DFT results

When Mn2FeWO6 (P1) is calculated with r2SCAN+U, the formation enthalpy is -2.0 eV/atom.
We ran DFT-r2SCAN on tetragonal NiCo (P4/nmm, No. 129) and found that its total magnetic moment per atom is 1.3 μB per atom. As measured, Co0.5Ni0.5 (alloy, fcc, Fm-3m) has a saturation moment per atom of 1.173 μB (298 K).
When Cu2PdO3 (C2/c) is calculated with DFT-r2SCAN, the density ρ is 6.89 g cm⁻³ and the atomisation energy per atom is 4.13 eV/atom.
We ran DFT-r2SCAN on trigonal SnZrCl6 (P-31c, No. 163) and found that its volume is 31 Å^3/atom.
When KBH4 (F-43m) is calculated with DFT-r2SCAN, the volume is 14 Å^3/atom. Measurements on KBH4 (P42/nmc) find a volume of 12.01 Å³/atom (diffraction).
We ran DFT-r2SCAN on YNi12B6 (R-3m) and found that its density ρ is 7.61 g cm⁻³, its decomposition energy ΔEd (compound minus competing phases) is -34 meV per atom, its atomisation energy per atom is 5.51 eV/atom and its DOS at the Fermi level is 0.47 per eV per atom.
When triclinic AuTl3TeO5 (P-1, No. 2) is calculated with r2SCAN+rVV10, the volume is 17 Å^3/atom.
We ran DFT-r2SCAN on NaPrMn2O6 (R32) (remark: 4f moments left out) and found that its highest magnetic moment on any atom is 2.39 μ_B, its μ_0M_s is 0.00 T and its lowest energy among non-FM spin configurations, referenced to FM is -63 meV per magnetic atom.
When monoclinic Fe2Y8As9 (C2/m, No. 12) is calculated with DFT-r2SCAN, the highest magnetic moment on any atom is 2.97 μ_B, the μ_0M_s is 0.00 T, the absolute DOS spin polarization at EF is 0.0 % and the lowest energy among non-FM spin configurations, referenced to FM is -54 meV per magnetic atom.
We ran r2SCAN+rVV10 on tetragonal FeCoSe2 (P-4m2, No. 115) and found that its total magnetic moment per atom is 0.0 μB per atom.
We ran DD-r2SCANH on orthorhombic KH2PO4 (Fdd2, No. 43) and found that its calculated VBM–CBM gap is 10.3 eV. Experiment gives KH2PO4 (I-42d) a band gap of 6.95 eV (298 K).
When TlAgSe (P21/m) is calculated with optB86b-vdW, the total magnetic moment per atom is 0.0 μB per atom.
When triclinic Ti3Mg2N5 (P-1, No. 2) is calculated with DFT-r2SCAN, the volume is 10 Å^3/atom.
We ran r2SCAN+U on MnFe3O5 (Cmcm) and found that its highest magnetic moment on any atom is 4.15 μ_B, its μ_0M_s is 0.13 T and its lowest energy among non-FM spin configurations, referenced to FM is -111 meV per magnetic atom.
We ran r2SCAN+rVV10 on KRe3O2N4 (Cm) and found that its volume is 15 Å^3/atom.
When tetragonal BeLiP (P4/nmm, No. 129) is calculated with AFQMC on cohesion (with the RPA's size correction), the AFQMC cohesive energy is 3.58 eV/atom and the ratio of the correlation contribution to the total cohesive energy is 37 %.
When Li2Pd5F12 (Immm) is calculated with DFT-r2SCAN, the density ρ is 5.05 g cm⁻³, the decomposition energy ΔEd (compound minus competing phases) is 48 meV per atom and the atomisation energy per atom is 3.53 eV/atom.
When monoclinic ZrS3 (P2_1/m, No. 11) is calculated with DD-r2SCANH with spin-orbit coupling, the bandgap difference (lowest direct − fundamental, DD-r2SCANH) is 0.08 eV.
When monoclinic TlP4Cl (P2_1/m, No. 11) is calculated with r2SCAN+rVV10, the volume is 25 Å^3/atom.
We ran DFT-PBE on orthorhombic BiAuRb2 (Cmcm, No. 63) and found that its density ρ is 5.77 g cm⁻³, its decomposition energy ΔEd (compound minus competing phases) is -63 meV per atom and its atomisation energy per atom is 2.21 eV/atom.
We ran r2SCAN+rVV10 on monoclinic Ga2S3O10F4 (Cm, No. 8) and found that its shear modulus is 18.4 GPa and its E is 47.2 GPa.
We ran PET-MAD, harmonic (on a structure that the potential relaxed and DFT didn't) on Sb3AsTe3 (R3m) and found that its minimum optical mode frequency at Γ from a machine-learning force field (MLFF, imaginary modes negative) is 9 cm^-1, its highest Γ-point phonon frequency without LO-TO splitting (machine-learning potential) is 172 cm^-1, its lowest cell-doubling zone-boundary phonon frequency (MLIP, imaginary modes shown as negative) is 8 cm^-1, its most negative phonon frequency (MLIP, 0 if no imaginary modes) is 0 cm^-1, its highest phonon wavenumber calculated with a machine-learning force field is 173 cm^-1 and its average vibrational frequency calculated with a machine-learned force field is 90 cm^-1.
We ran r2SCAN+U on Mn2O3(OH) (P21) and found that its density ρ is 4.75 g cm⁻³ and its DOS at the Fermi level is 0.14 per eV per atom.
We ran DFT-r2SCAN on tetragonal Zn4Pt2MgNa (P4/mmm, No. 123) and found that its formation enthalpy is -0.4 eV/atom.
We ran DFT-r2SCAN on rhombohedral Tl2GeTeO6 (R3, No. 146) and found that its volume is 18 Å^3/atom.
When orthorhombic GaNi2 (Pnma, No. 62) (nonmagnetic calculation) is calculated with DFT-r2SCAN, the shear modulus is 59 GPa and the E is 160 GPa.
When trigonal MnCoS2 (P3m1, No. 156) is calculated with r2SCAN+rVV10, the density ρ is 3.82 g cm⁻³, the decomposition energy ΔEd (compound minus competing phases) is 35 meV per atom and the atomisation energy per atom is 4.41 eV/atom.
When CsFeO2 (Ima2) is calculated with r2SCANh, the calculated min. direct gap is 4.38 eV and the density ρ is 4.98 g cm⁻³.
We ran r2SCAN+rVV10 on tetragonal CuEuTeF (P4/nmm, No. 129) and found that its volume is 20 Å^3/atom.
We ran DFT-r2SCAN on monoclinic Ba2CaP2O8 (C2/m, No. 12) and found that its volume is 17 Å^3/atom.
We ran DFT-r2SCAN on hexagonal SnInNi6 (P-6m2, No. 187) and found that its volume is 13 Å^3/atom.
We ran DFT-HSE06 on monoclinic In3Rb2Sb3Te (Cm, No. 8) and found that its calculated VBM–CBM gap is 1.1 eV.